ordered AlTe₀.₅Se₀.₂₅S₀.₂₅ [P3m1, trigonal] (under biaxial strain of -3% in the (0001) plane) was studied in r²SCAN+D4, where its cell volume per atom equals 26 A^3/atom.
Within rev-vdW-DF2, GeO [Pbcm, orthorhombic] is found to have a cell volume per atom of 15 A^3/atom.
brownmillerite-type Sr₂In₂O₅ (uniaxial [100] strain of +1.6%) was studied in PBEsol, where its cell volume per atom equals 16 A^3/atom. Measurements on unstrained Sr2In2O5 (Ima2) find a volume of 15.46 Å³/atom (diffraction).
LaHfNO₂ [Pmma, orthorhombic] (at p = 6 GPa) was studied in r²SCAN, where its cell volume per atom equals 14 A^3/atom.
Within PET-OMat-S+D3(BJ) (machine-learned potential), AlBN₂ [P-4m2, tetragonal] (under biaxial strain of -2.4% in the (001) plane) is found to have a cell volume per atom of 8 A^3/atom.
Within PBEsol, rocksalt SnTe [Fm-3m, cubic] is found to have a cell volume per atom of 31 A^3/atom. As measured, it has a volume of 31.11 Å³/atom (diffraction).
Within PBE, CdCo2O3 [C2/m] is found to have a cell volume per atom of 11 A^3/atom.
AsTe [Fm-3m, cubic] (under biaxial strain of +1% in the (001) plane) was studied in LDA, where its cell volume per atom equals 25 A^3/atom.